Q: What does r2SCAN give for MnPtBi$_2$O$_8$ (space group #65) (remark: doubtful: it includes the strain energy of another functional's geometry)?
A: The ΔE$_f$ is -1.11 eV atom⁻¹.

Experiment gives U2Fe2Sn (P4/mbm) a = 7.296, c = 3.446 Å (diffraction).
Task: estimate the PBEsol result for U$_2$Fe$_2$Sn (space group #127).
Answer: D$_{calc}$ 13.76 g cm⁻³, average nearest-neighbor distance 2.656 Å, a 7.173 Å, c lattice constant 3.314 Å and ⟨d$_{NN}$⟩ (Fe site, 9-fold coordination) 2.718 Å

Q: What does r2SCAN+SOC give for VPtS$_2$Se$_2$ (space group #6)?
A: The DOS within ~0.4 eV of E$_F$ is 0.328 states/eV per atom, the maximum atom-resolved spin moment is 1.423 μ_B and the highest atom-resolved orbital moment m$_L$ in absolute value is 0.024 μ_B.

Task: estimate the PBEsol result for Ga$_4$In$_3$P$_5$As$_2$ (space group #160) (under biaxial strain of +3% in the (0001) plane) (remark: doubtful: the gap is so narrow that the bands may be crossed or inverted).
Answer: calculated energy band gap 0.13 eV

Task: estimate the MACE-MPA-0 (machine-learned potential) result for TiPtCo$_2$Si$_4$ (space group #6).
Answer: ΔE$_f$ -0.52 eV atom⁻¹

In the lab, unstrained C6H6 (P21/c) shows a volume of 8.51 Å³/atom (296 K, diffraction).
Q: What does r2SCAN+D3(BJ) give for monoclinic benzene (C$_6$H$_6$) (under biaxial strain of -3% in the (001) plane)?
A: The average volume per atom is 8.9 A^3/atom.

Task: estimate the MACE-MPA-0 (machine-learned potential) result for Nd$_2$CuO$_4$ (space group #139).
Answer: incompressibility 136 GPa

Task: estimate the EAM (force field) result for Co10NiPtAl4 (space group Imm2) (-1.5% uniaxial strain along [100]).
Answer: average volume per atom 12.3 A^3/atom

Task: estimate the optB88-vdW result for Pt$_2$Co$_2$GeSi$_3$ (space group #6) (+5.4% shear deformation between [001] and [010]).
Answer: DOS within ~0.2 eV of E$_F$ 0.253 states/eV per atom, elastic strain energy 12.76 meV atom⁻¹ and shearing stress 5.315 GPa

Task: estimate the PBEsol result for MgSc$_3$Au$_2$ (space group #123).
Answer: average volume per atom 20.0 A^3/atom

Q: What does rVV10 give for C5H9I4Hg2NO2 (space group P1)?
A: The ΔE$_f$ is -0.45 eV atom⁻¹.

When InN (P63mc) is measured, the band gap is 0.7 eV (300 K, direct).
Q: What does B3LYP give for wurtzite InN?
A: The calculated min. direct gap is 0.949 eV.

Q: What does OFR2 give for CoNi$_5$Ir (space group #107)?
A: The net spin moment is 0.70 μ_B/atom.

Q: What does PBEsol give for KHSe (space group P21/m)?
A: The D$_{calc}$ is 2.678 g cm⁻³, the c lattice constant is 6.720 Å and the ⟨d$_{NN}$⟩ (K site, 10-fold coordination) is 3.276 Å.

Task: estimate the MACE-MPA-0 (machine-learned potential) result for RuNiCoGa (space group #216).
Answer: ΔE$_f$ -0.04 eV atom⁻¹

Task: estimate the PET-MAD-S 1.6 (machine-learned potential) result for Cd$_5$SnSe$_4$Te$_2$ (space group #25).
Answer: ΔE$_f$ -0.37 eV atom⁻¹